First-principles data

At the PBEsol+DMFT at 600 K level, Ca2MoO4 (Fd-3m) (double counting: following, bands: pbesol, kelvin: 600) shows a proportion of states on the magnetic ions at that gap's poorer edge of 71 %.
At the PBEsol+U+V level, orthorhombic LiAlCr4O6 (C222) (element: Cr) shows a mean linear-response U of 6.68 eV, an average intersite interaction V with the ligands from linear-response theory of 0.87 eV and a d-orbital contribution to the valence band maximum from PBEsol+U+V of 42 %.
According to r²SCAN+rVV10, Sn(OH)Br (P21/c) has a magnetization M of 0.00 Bohr magnetons per atom.
At the r²SCAN level, monoclinic niobium dioxide (NbO2) (P21) (spin-restricted) shows a calculated bandgap energy of 0.34 eV. Measurements on NbO2 (I41/a) find a band gap of 0.88 eV.
According to r²SCAN, Zn3InN3 (I41/amd) has a crystallographic density Dx of 6.54 g cm⁻³, a ΔE vs. competing phases of 7 meV atom⁻¹, a cohesive energy per atom of 3.07 eV/atom and a DOS(EF) of 0.00 per eV per atom.
At the r²SCAN+rVV10 level, orthorhombic Al2SeF4 (Cmcm) shows a heat of formation of -3.12 eV/atom.
According to r²SCAN, orthorhombic Tl2Ca2O5 (Cmcm) has a crystallographic density Dx of 7.50 g cm⁻³ and a cohesive energy per atom of 4.37 eV/atom.
At the HSE level, NiGe2O5 (P-1) shows a heat of formation of -1.62 eV/atom.
At the r²SCAN level, orthorhombic CaAg2HfO4 (Pbcn) shows a heat of formation of -2.33 eV/atom.
At the r²SCAN level, rhombohedral AuSn5Ge (R3m) shows a calculated bandgap energy of 0.00 eV.
At the r²SCAN level, a (0001)-oriented surface of rhombohedral CsRb2Ag3Bi2 (R-3m) (remark: may be polar) shows a surface formation energy of 0.32 J/m2.
According to r²SCAN+U, LiMnO2 (C2/c) has a volume per atom of 9.2 Å^3/atom. In experiments on LiMnO2 (Pmmn), the volume is 9.26 Å³/atom (diffraction).
According to r²SCAN, a (100)-oriented surface of cubic beryllium chromite (BeCr2O4) (Fd-3m) has a surface formation energy of 1.59 J/m2.
According to PBEsol+DMFT at 600 K with a fixed double counting, orthorhombic YVSi (Pnma) (double counting: fixed, bands: pbesol, kelvin: 600) has a magnetic-ion contribution to the states at the poorer edge of the DMFT gap (0 if there is no gap or a wide band sets it) of 0.00 %.
At the r²SCAN level, tetragonal TlOsO4 (I41/amd) shows a magnetization M of 0.00 Bohr magnetons per atom.
At the r²SCAN level, tetragonal Zr2Ge (I4/mcm) shows a magnetization M of 0.00 Bohr magnetons per atom.
According to r²SCAN, KCu2Cl4F (P-1) (remark: the magnetic order is undecided) has a max. atomic moment of 0.64 Bohr magnetons, a spontaneous magnetization of 0.00 T and an energy advantage of parallel spin alignment over the best alternative arrangement of -5 meV per magnetic atom.
At the r²SCAN level, monoclinic YHf3N3 (P2/m) shows a volume per atom of 14.0 Å^3/atom.
According to HSE, tetragonal Ba5Mn2Cu2Al2As6Te2 (I-4m2) has a calculated Eg (direct) of 0.60 eV.
According to r²SCAN+U, a (110)-oriented surface of ramsdellite manganese dioxide has a surface formation energy of 1.00 J/m2.
At the r²SCAN+rVV10 level, a (11-23)-oriented surface of hexagonal GaSnSb (P63/mmc) shows a work function φ of 4.35 eV.
According to r²SCAN+rVV10, Pd4Ag2Hg4Cd3S4 (P-4m2) has a volume per atom of 20.3 Å^3/atom.
According to r²SCAN, monoclinic Be23Si3P14 (Pm) has a crystallographic density Dx of 2.23 g cm⁻³, a ΔE vs. competing phases of 95 meV atom⁻¹ and a cohesive energy per atom of 3.93 eV/atom.
At the r²SCAN level, monoclinic Co2Al2S5 (C2) (remark: the magnetic order is undecided) shows a magnetization M of 0.33 Bohr magnetons per atom.